First-principles data

Within PBE0@PBE, ZnBe₃O₄ [I4̄2m, #121] (+0.5% (001) biaxial strain) is found to have a computed band gap of 7.05 eV.
Within HSE06@PBE, orthorhombic germanium(II) sulfide [Pnma, #62] (uniaxially strained by +1% along [001]) is found to have a computed band gap of 1.68 eV. Measurements on unstrained GeS (Pnma) find a band gap of 1.59 eV (single crystal, room-temperature absorption).
Zr₂HfSiO₈ [C2/m, #12] (-3% axial strain along [100] at fixed cross-section) was studied in AM05, where its computed band gap equals 2.60 eV.
ScYO3 [R3c] was studied in mBJ, where its computed band gap equals 5.69 eV. Measurements on ScYO3 (phase not stated) find a band gap of 5.8 eV (film, co-sputtered on Ge).
ScIn2GaN4 [Cmmm] (+2.25% uniaxial strain along [001]) was studied in GLLB-SC, where its computed band gap equals 0.96 eV.
Within LAK, SnPtBi₂O₆ [R3̄, #148] is found to have a computed band gap of 0.00 eV.
ordered K₀.₄Na₀.₆Cl [I4/mmm, #139] was studied in PBEsol, where its computed band gap equals 4.82 eV.
Within HSE06@PBE, TaLi₇O₆ [R3, #146] (+1% (0001) biaxial strain) is found to have a computed band gap of 6.28 eV.
Within LDA, vacancy-ordered double perovskite cesium hexachlorotellurate [Fm3̄m, #225] is found to have a computed band gap of 2.52 eV. When it is measured, the optical gap is 2.51 eV (powder, optical absorption edge).
Within LAK, SnPdAg₂ [Pm, #6] (-1.5% (100) biaxial strain) is found to have a computed band gap of 0.00 eV.
strontium tin oxide [P4/mmm, #123] (same cell size and shape as SrTiO₃) was studied in GW (G0W0@PBEsol), where its computed band gap equals 5.30 eV. As measured, unstrained SrSnO3 (Pnma) has a band gap of 4.0 eV (approximate value).
indium(II) telluride [P6₃/mmc, #194] (-2.4% (0001) biaxial strain) was studied in LDA, where its computed band gap equals 0.24 eV. As measured, InTe (P63/mmc) has a band gap of 1.8 eV (film, 2 layers, scanning tunnelling spectroscopy).
Within PBE0@PBE, MgZnO2 [R3m] is found to have a computed band gap of 4.19 eV. In experiments on Mg0.5Zn0.5O (alloy), the band gap is 4.5 eV (film).
Within GW (G0W0@PBE), Al2SeS [P21/m] is found to have a computed band gap of 2.45 eV.
Within PBE, MoVN₂ [P6̄m2, #187] (uniaxially strained by +0.5% along [112̄0]) is found to have a computed band gap of 0.00 eV.
Within LDA (VWN), Sb2S3 [C2/m] (-4.5% uniaxial strain along [100]) is found to have a computed band gap of 0.72 eV. As measured, unstrained Sb2S3 (antimonite, Pnma) has a band gap of 1.7 eV.
zinc-blende GaAs [F-43m] (+2% uniaxial strain along [111], other dimensions held) was studied in GW (G0W0@PBE), where its computed band gap equals 0.76 eV. In the lab, unstrained GaAs (F-43m) shows a band gap of 1.42 eV (300 K, bulk).
PdPt₃Co₂Si₃ [Amm2, #38] was studied in r²SCAN, where its computed band gap equals 0.00 eV.
Within HSE06, hexagonal lanthanum(III) bromide [P6₃/m, #176] (+2.4% (0001) biaxial strain) is found to have a computed band gap of 4.44 eV. When unstrained LaBr3 (P63/m) is measured, the band gap is 5.3 eV.
Within mBJ, Zn₂HgMgS₄ [P3m1, #156] (P3m1 atomic arrangement with 20% mixed pairs) is found to have a computed band gap of 2.13 eV.
Within r²SCAN, CoFe [Pm3̄m, #221] (same cell size and shape as BeCo) is found to have a computed band gap of 0.00 eV. Experiment gives unstrained CoFe (phase not stated) a band gap of 0 eV (metallic, no gap).
Within HSEsol, a sheet of Pt2S3Se is found to have a computed band gap of 2.35 eV.
TiCoLi₂O₄ [C2/m, #12] was studied in HSE06, where its computed band gap equals 2.42 eV.
VTiC₂ [P4/mmm, #123] (same cell size and shape as TiNbC₂) was studied in AM05, where its computed band gap equals 0.00 eV.
Within GW (G0W0@PBE), carborundum [P3m1, #156] is found to have a computed band gap of 2.59 eV. In the lab, SiC (phase not stated) shows a band gap of 3.1 eV (polytype with 50% hexagonality).
Within PBE0@PBE, AgAuCsCl₃ [Ama2, #40] (+3.6% (001) biaxial strain) is found to have a computed band gap of 4.29 eV.
Ga₂Mn₂Ca [I4/mmm, #139] was studied in PBE, where its computed band gap equals 0.00 eV.
Within r²SCAN+rVV10, TiPS₃ [R3̄, #148] (+2% (0001) biaxial strain) is found to have a computed band gap of 0.00 eV.
Within PBEsol, Cs2PtH6 [Fm-3m] is found to have a computed band gap of 3.78 eV.
Within HSE06, ordered Ge₀.₁₂₅Si₀.₈₇₅ [P4̄3m, #215] is found to have a computed band gap of 1.13 eV.
Within HSEsol, SnTiPbSrO₆ [I4̄m2, #119] is found to have a computed band gap of 4.27 eV.
MoWS₃Se [P3m1, #156] (-0.8% (0001) biaxial strain) was studied in rev-vdW-DF2, where its computed band gap equals 0.81 eV.